HISS run on rhombohedral scandium silver vanadium sulfide Sc3Ag3VS8 (R-3m, No. 166) (remark: doubtful) finished: V/N = 20.0 A^3/atom
PBEsol+U run on cubic hafnia finished: V/N = 10.5 A^3/atom [observed: volume 11.15 Å³/atom (diffraction)]
PBEsol run on rhombohedral Cd5Zn2S6Se (R3m, No. 160), -2% uniaxial strain along [0001] finished: V/N = 23.5 A^3/atom
r2SCAN run on SrTa2O6 (P4/mmm) finished: V/N = 13.8 A^3/atom [observed: SrTa2O6 (Pnma): volume 13.12 Å³/atom (diffraction)]
PBEsol run on tetragonal uranium ruthenium antimonide URuSb2 (P4/nmm, No. 129) finished: V/N = 21.0 A^3/atom
rigid-ion Morse (force field) run on 2H-cuprous aluminate (P63/mmc, No. 194), +1.5% biaxial strain in the (10-10) plane finished: V/N = 10.1 A^3/atom [observed: unstrained CuAlO2 (P63/mmc): volume 9.99 Å³/atom (diffraction)]
rev-vdW-DF2 run on rhombohedral Se (R-3) finished: V/N = 25.9 A^3/atom [observed: volume 27.51 Å³/atom (diffraction)]
LDA run on monoclinic Fe-Co-Ni compound Fe2CoNi3 (P2/m, No. 10) finished: V/N = 10.3 A^3/atom
PET-OMat-S+D3(BJ) (machine-learned potential) run on Bi3InS6 (R-3m), R-3m order with 0% unlike pairs finished: V/N = 24.6 A^3/atom
r2SCAN run on Mn2RhAuSb2 (P-4m2) finished: V/N = 20.3 A^3/atom
PET-MAD-S 1.6 (machine-learned potential) run on monoclinic zinc metavanadate (C2, No. 5) (remark: doubtful) finished: V/N = 12.7 A^3/atom [observed: volume 11.07 Å³/atom (diffraction)]
PET-OMat-S (machine-learned potential) run on tetragonal barium rhodium boride BaRh2B2 (I4/mmm, No. 139) finished: V/N = 17.9 A^3/atom [observed: volume 17.24 Å³/atom (diffraction)]
HSE06 run on Cs3TaSe4 (I-42m) finished: V/N = 51.3 A^3/atom
r2SCAN run on tetragonal lanthanum lutetium aluminum oxide LaLuAl2O6 (P4/mmm, No. 123) finished: V/N = 10.3 A^3/atom
SevenNet-l3i5+D3(BJ) (machine-learned potential) run on cubic rubidium magnesium cadmium fluoride Rb2MgCdF6 (Fm-3m, No. 225), +2% biaxial strain in the (001) plane finished: V/N = 16.0 A^3/atom
LDA run on trigonal indium aluminum nitride In2AlN3 (P3m1, No. 156), +0.5% uniaxial strain along [0001] finished: V/N = 13.6 A^3/atom
HSE06+D3 run on triclinic C6H12O2 (P-1, No. 2) finished: V/N = 8.4 A^3/atom [observed: volume 8.85 Å³/atom (150 K, diffraction)]
PET-OMat-S (machine-learned potential) run on tetragonal indium gallium selenide InGa2Se4 (P-42m, No. 111), +2.4% biaxial strain in the (100) plane finished: V/N = 29.6 A^3/atom
PET-MAD-S 1.6+D3(BJ) (machine-learned potential) run on tetragonal ordered MgS0.5Te0.5 (I-42d, No. 122) finished: V/N = 27.2 A^3/atom
MACE-MPA-0 (machine-learned potential) run on K2TlPO4 (Imm2), +0.75% biaxial strain in the (001) plane finished: V/N = 18.4 A^3/atom
r2SCAN run on TiFe2Al (P4/mmm) finished: V/N = 12.2 A^3/atom
PBEsol run on rhombohedral dysprosium indium selenide DyInSe2 (R-3m, No. 166) finished: V/N = 26.9 A^3/atom
PBEsol run on trigonal sodium chromium telluride NaCrTe2 (P-3m1, No. 164) finished: V/N = 25.4 A^3/atom
PET-MAD-S 1.6 (machine-learned potential) run on monoclinic Mo-Ta-Nb compound MoTa2Nb4 (C2/m, No. 12) finished: V/N = 17.9 A^3/atom
PBEsol run on tetragonal manganese distannide (P4/mmm, No. 123) (remark: not the ground state) finished: V/N = 21.6 A^3/atom [observed: MnSn2 (I4/mcm): volume 19.94 Å³/atom (157 K, diffraction)]
PBEsol run on tetragonal W-Fe-Ni compound WFe3Ni4 (I4/mmm, No. 139) finished: V/N = 11.1 A^3/atom
MACE-MPA-0 (machine-learned potential) run on tetragonal Co-Pt-Pd-Ni compound Co2Pt2PdNi (P4mm, No. 99), -1.5% biaxial strain in the (001) plane finished: V/N = 13.3 A^3/atom
PBEsol run on orthorhombic Ni-Al compound Ni5Al6 (Immm, No. 71), +2% biaxial strain in the (001) plane finished: V/N = 12.8 A^3/atom
HSE06 run on monoclinic Mo-Ag-Ni compound Mo5Ag3Ni2 (Cm, No. 8), at 10 GPa finished: V/N = 14.3 A^3/atom
r2SCAN run on monoclinic Hf2ZrVMn2Si4 (Cm, No. 8) finished: V/N = 15.2 A^3/atom
PET-MAD-S 1.6 (machine-learned potential) run on hexagonal Ta-Nb compound Ta4Nb3 (P6/mmm, No. 191) finished: V/N = 18.4 A^3/atom
PET-OMat-S+D3(BJ) (machine-learned potential) run on zinc-blende BeSe (F-43m), -3% biaxial strain in the (111) plane finished: V/N = 15.9 A^3/atom